{"formula": "orthorhombic TiNbCo4Al2", "sg": "Pmm2", "case": "uniaxial [001] strain of -2%", "xc": "DFT (PBEsol)", "density of states within about 0.2 eV of the Fermi energy [states/eV per atom]": 0.901, "total energy per atom referenced to zero strain [meV atom⁻¹]": 1.860, "uniaxial stress (tension positive) [GPa]": -2.390}
{"formula": "rock-salt titanium mononitride", "case": "uniaxial [111] strain of +1.5%", "xc": "PET-OMAD-S (machine-learned potential)", "frequency of the lowest Γ-point optical mode (negative values denote imaginary frequencies) [cm⁻¹]": 523.6}
{"formula": "rhombohedral Pd3NiTe4", "sg": "R3m", "xc": "rev-vdW-DF2", "crystallographic density Dx [g cm⁻³]": 8.350, "mean nearest-neighbor separation [Å]": 2.591, "lattice parameter along the a axis [Å]": 3.961, "cell parameter along the c axis [Å]": 39.01, "mean bond length between the Pd site and its 6 nearest neighbours [Å]": 2.645}
{"formula": "SnP2S6", "case": "freestanding sheet, strained +1% along both in-plane axes", "xc": "PBE+D3", "VBM depth below vacuum [eV]": 6.51}
{"formula": "orthorhombic Zr2NbO6", "sg": "Immm", "xc": "SevenNet-l3i5 (machine-learned potential)", "bulk modulus B [GPa]": 265}
{"formula": "MnP-type platinum silicide", "case": "uniaxial [100] strain of +1%", "xc": "DFT (PBEsol)", "mean atomic volume [Å³/atom]": 14.9, "experiment": "unstrained PtSi (Pnma): volume 14.79 Å³/atom (diffraction)"}
{"formula": "vanadium diselenide", "case": "freestanding sheet", "xc": "MS2", "magnetization M [Bohr magnetons per atom]": 0.33}
{"formula": "orthorhombic sodium metasilicate", "sg": "Cmc21", "xc": "PBEsol+D3", "mean atomic volume [Å³/atom]": 12.6, "experiment": "volume 12.58 Å³/atom (diffraction)"}
{"formula": "trigonal LiCu2H6", "sg": "P321", "xc": "PET-OMat-S (machine-learned potential)", "bulk modulus B [GPa]": 60}
{"formula": "B19 TiPd", "sg": "Pmma", "xc": "DFT (PBE)", "remark": "without LO-TO splitting", "highest Γ-point phonon frequency [cm⁻¹]": 234}
{"formula": "hexagonal SrAu5", "sg": "P6/mmm", "case": "uniaxial [0001] strain of -0.75%", "xc": "DFT (PBE)", "frequency of the lowest Γ-point optical mode (negative values denote imaginary frequencies) [cm⁻¹]": 41.07}
{"formula": "Sn2SSe", "sg": "P4/mmm", "xc": "DFT (PBEsol)", "remark": "without LO-TO splitting", "highest Γ-point phonon frequency [cm⁻¹]": 99}
{"formula": "trigonal HfMoCN", "sg": "P3m1", "case": "under biaxial strain of +3% in the (0001) plane", "xc": "DFT (PBEsol)", "calculated band gap [eV]": 0.00}
{"formula": "stishovite (SiO2)", "sg": "P42/mnm", "xc": "revPBE", "remark": "doubtful: it includes the strain energy of another functional's geometry", "relative energy vs. the P6222 polymorph [meV atom⁻¹]": 257.9}
{"formula": "orthorhombic Zr3Ag3In2", "sg": "Pmm2", "xc": "DFT (PBEsol)", "density of states within about 0.2 eV of the Fermi energy [states/eV per atom]": 0.814}
{"formula": "orthorhombic ordered GaTe0.5Se0.5", "sg": "Pbcm", "xc": "DFT (PBE)", "total energy with respect to the Fmmm-ordered phase [meV atom⁻¹]": -3.732}
{"formula": "2H-SnS2", "sg": "P-3m1", "xc": "MACE-MPA-0+D3(BJ) (machine-learned potential)", "bulk modulus B [GPa]": 42, "experiment": "bulk modulus 29 GPa (berndtite, single crystal, linear P-V fit to 5 GPa, static compression)"}
{"formula": "rock-salt zinc sulphide", "sg": "Fm-3m", "xc": "optB88-vdW", "remark": "doubtful", "density of states within about 0.2 eV of the Fermi energy [states/eV per atom]": 0.131}
{"formula": "orthorhombic CaV2P2O10", "sg": "Fdd2", "xc": "PBE+U", "mean atomic volume [Å³/atom]": 11.5, "experiment": "volume 11.15 Å³/atom (293 K, diffraction)"}
{"formula": "trigonal Cd6S4SeTe", "sg": "P3m1", "xc": "Stillinger-Weber (force field)", "remark": "without LO-TO splitting", "highest Γ-point phonon frequency [cm⁻¹]": 367}
{"formula": "trigonal ordered In0.25Al0.75N", "sg": "P3m1", "case": "under an applied pressure of 8 GPa", "xc": "GW (G0W0 from PBE)", "calculated lowest direct band-gap energy E_dir [eV]": 2.720}
{"formula": "trigonal SrZn2Sb2", "sg": "P-3m1", "case": "uniaxial [11-20] strain of -3%", "xc": "DFT (PBEsol)", "mean atomic volume [Å³/atom]": 26.1, "experiment": "unstrained SrZn2Sb2 (P-3m1): volume 27.06 Å³/atom (diffraction)"}
{"formula": "wurtzite cadmium selenide", "sg": "P63mc", "case": "+2% [0001] uniaxial strain, lateral dimensions fixed", "xc": "DFT (PBEsol)", "frequency of the lowest Γ-point optical mode (negative values denote imaginary frequencies) [cm⁻¹]": 35.57}
{"formula": "TiGeSe4", "sg": "P2/m", "xc": "rVV10", "crystallographic density Dx [g cm⁻³]": 5.144, "mean nearest-neighbor separation [Å]": 2.593, "lattice parameter along the a axis [Å]": 5.962, "length of lattice vector b [Å]": 3.582, "cell parameter along the c axis [Å]": 6.597, "β (conventional cell) [°]": 90.25}